| Formula | Space group | Case | Functional | Remark | Result | measured |
|---|---|---|---|---|---|---|
| Ni-diopside (CaNiSi2O6) | - | - | HSE06 | - | magnetic moment per atom 0.00 μ_B/atom | - |
| Ti3Cu4Al2 | Cmcm, orthorhombic | - | r²SCAN | - | bulk modulus B0 138 GPa | - |
| Ni3Ge2 | R-3m | - | r²SCAN | - | density ρ 8.24 g cm⁻³; formation energy with respect to competing phases 6 meV atom⁻¹; cohesive energy 4.59 eV/atom; D(EF) 0.60 per eV per atom | - |
| NaSmSe2 | R-3m, rhombohedral | - | r2SCAN+rVV10 | - | bulk modulus B0 42 GPa | - |
| NaErP2S6 | P-1 | - | HSE06 | 4f levels left out | theoretical band gap Eg 3.58 eV | - |
| Fe7Ni | Im-3m, cubic | - | r²SCAN | - | density ρ 8.04 g cm⁻³; formation energy with respect to competing phases 2 meV atom⁻¹; cohesive energy 4.71 eV/atom; D(EF) 0.30 per eV per atom | - |
| HgCd4Te5 | R3m, rhombohedral | - | G0W0 with spin-orbit coupling | - | theoretical band gap Eg 0.86 eV | HgCd4Te5 (alloy, F-43m): band gap 1.05 eV (300 K, optical transmission) |
| LaNiAg | Pnma | (112) surface, no spin | r²SCAN | - | surface energy σ 1.04 J/m2 | - |
| Ag8ScAs7Se16 | P-1, triclinic | - | r2SCANh | - | ΔEf -0.24 eV/atom | - |
| Pb7Ni8NbI8O48 | P1, triclinic | - | HSE06 | - | theoretical band gap Eg 1.76 eV | - |
| BiNb3O9 | P21/m | - | r2SCAN, harmonic | - | min ω_opt(Γ) (r2SCAN, < 0 if imaginary) -220 cm^-1; maximum Γ-point phonon frequency ω_max (r²SCAN, no non-analytic term correction) 925 cm^-1; r2SCAN frequency of the softest cell-doubling mode (imaginary shown as negative) -216 cm^-1; frequency of the leading phonon instability in r²SCAN (negative, 0 if no mode is unstable) -220 cm^-1; max. phonon freq. (r2SCAN) 936 cm^-1 | - |
| CdIn4As4Se | R3m, rhombohedral | - | r²SCAN | - | high-frequency dielectric constant ε∞ (r2SCAN) 12.31 | - |
| HfTi3 | P6/mmm | - | r2SCAN+rVV10 | - | bulk modulus B0 105 GPa | - |
| Ag5Ga2 | C2/c, monoclinic | - | r2SCAN+rVV10 | - | rigidity modulus 25 GPa; Young's modulus 70 GPa | - |
| KScSe2 | R-3m | - | the study of doping limits (r2SCAN, against HSE06's band edges) | - | Fermi-level limit for hole doping, measured upward from the top of the valence band -0.51 eV; n-type doping limit (E_CBM − EF) -0.81 eV | - |
| Th2Se5 | Pbcn, orthorhombic | Te dopant on a Th site (Te_Th) | r2SCAN, against HSE06's band edges | - | acceptor transition level relative to the valence band maximum 0.49 eV; deepest defect energy level (above the VBM or below the CBM, whichever is closer) 0.55 eV | - |